First-principles data

Experimentally, unstrained MnO (Fm-3m) has a volume of 10.96 Å³/atom (diffraction). With r2SCAN0, we obtain for orthorhombic MnO (space group No. 36) (-2% biaxial strain in the (001) plane) a volume of 12.9 Å³ per atom.
Calculations on tetragonal TiTa₂ (space group No. 139) (on the lattice of TiV2) with DFT-PBEsol yield a resistivity times mean free path, ρλ (in the basal plane) of 3.275 10⁻¹⁶ Ω m² and a resistivity times mean free path, ρλ (along c) of 4.484 10⁻¹⁶ Ω m².
Calculations on tetragonal CdZnSe₂ (space group No. 115) (+1% biaxial strain in the (001) plane) with SevenNet-l3i5 (machine-learned potential) yield an energy relative to the unstrained cell of 0.799 meV/atom and a mean in-plane stress, positive in tension of 0.478 GPa.
Calculations on cubic MgPdAgIn (space group No. 216) with DFT (r2SCAN) yield a resistivity at 300 K of 6.2 μΩ cm.